DFT results

| Formula | Symmetry | System | expt. | Functional | Result |
|---|---|---|---|---|---|
| CB4Cl6O | R3m | at 1.5 GPa | CB4Cl6O (R3m) at ambient pressure: volume = 22.69 Å³/atom (292 K, diffraction) | rVV10 | mean atomic volume 19.0 Å³ per atom |
| Ti5NbIr6 | Immm | - | - | vdW-DF-cx | electronic DOS in a window of about ±0.4 eV centered on the Fermi energy 0.618 states/eV per atom |
| rhombohedral KNbO3 | R3m | -3% biaxial strain in the (11-20) plane | - | DD-RSH-CAM | computed band gap E<sub>g</sub> 4.50 eV |
| NbV<sub>7</sub>B<sub>8</sub> | C2 | +1% equibiaxial strain in (001) | - | GGA-PBEsol | mean atomic volume 9.3 Å³ per atom |
| MgMnF6 | Fm-3m | spins up-down-up-down | - | GGA-PBEsol | computed band gap E<sub>g</sub> 2.13 eV |
| ScIn<sub>2</sub>YN<sub>4</sub> | Pmm2 | - | - | SOGGA | mean atomic volume 15.6 Å³ per atom |
| Hf<sub>2</sub>NbTe<sub>6</sub> | C2/m | - | - | rev-vdW-DF2 | mean atomic volume 29.5 Å³ per atom |
| In2Ga3As2Sb3 | R3m | - | - | PET-MAD-S 1.6 (machine-learned potential) | formation enthalpy -0.27 eV atom⁻¹ |